Calculated properties

## tetragonal Rb2K2OBr2 (I4/mmm)
HISS results
theoretical band gap: 2.74 eV

## triclinic La3Zn8GaIn3 (P-1), pair arrangement: intermediate
HSE06 results
D(E) averaged from about 0.4 eV below to about 0.4 eV above EF: 0.335 states/eV per atom

## trigonal CsNa2Li3Bi2 (P3m1)
B1WC results
theoretical band gap: 0.69 eV

## orthorhombic Cd6S5Se (Pmmm)
r²SCAN+rVV10 results
theoretical max. energy gap near EF: 0.442 eV
theoretical gap between the highest occupied and lowest unoccupied levels: 0.442 eV

## tetragonal CoPtZn2 (P4/mmm), Ni_Zn, 1 out of 16
r2SCAN results
energy of substitution: 0.47 eV

## orthorhombic yttrium indium oxide
PBEsol results
formation enthalpy: -2.60 eV atom⁻¹

## orthorhombic Cd3Zn5Se8 (Pmm2), V_Cd× (site 1 of 3), 32-atom simulation cell
PBEsol results
theoretical max. energy gap near EF: 0.844 eV
theoretical gap between the highest occupied and lowest unoccupied levels: 0.000 eV

## vacancy-ordered double perovskite rubidium hexachlorostannate
PBEsol results
one-third of the trace of the high-frequency dielectric tensor: 2.963
zero-frequency electronic refractive index (directional average): 1.721
birefringence (ne − no): 0.000
experiment: refractive index = 1.658 (at 589 nm)

## monoclinic MgRuO4 (P21/c)
r2SCAN results
shortest nearest-neighbor distance: 1.832 Å

## rhombohedral potassium azide (R-3m)
SCAN+rVV10 results
remark: doubtful: the result may owe much to the strain of another method's geometry
theoretical band gap: 4.45 eV

## A15 Ti3Ir, Mg_Ir, doped with 25% magnesium
r2SCAN results
unit-cell parameter a: 5.057 Å
average of the 12 shortest interatomic distances from the doping site: 2.921 Å
per-atom volume change ΔV/V0: 3.767 %

## orthorhombic Zn2VO4 (Imma), Cu_Zn (6-fold site), 1 out of 8
r2SCAN results
remark: doubtful
unit-cell parameter a: 5.859 Å
cell parameter along the b axis: 5.887 Å
cell length c: 8.548 Å
average of the 6 shortest interatomic distances from the doping site: 2.088 Å
per-atom volume change ΔV/V0: -0.256 %

## full-Heusler Co2FeSi
r2SCAN results
D(E) averaged from about 0.4 eV below to about 0.4 eV above EF: 0.311 states/eV per atom
maximum site-projected spin moment: 3.124 μB
experiment: ordered moment = 2.6 μB (L2_1 full Heusler, for Fe, 300 K, XMCD at L2)

## cubic Cs2LuAgCl6 (Fm-3m), V_Lu×, 40-atom simulation cell
r²SCAN+rVV10 results
net spin magnetic moment per cell: 2.996 μB
maximum site-projected spin moment: 0.387 μB

## BaCa2Mg2In2 (R-3m), Pb substituting for In, 1 in 8
HSE06 results
remark: doubtful: it includes the strain energy of another functional's geometry
energy of substitution: -0.51 eV

## orthorhombic LaCo2AsN (100) surface (Cmcm), 7.5 Å thick film
PBEsol results
net magnetic moment μ: 0.11 μB per atom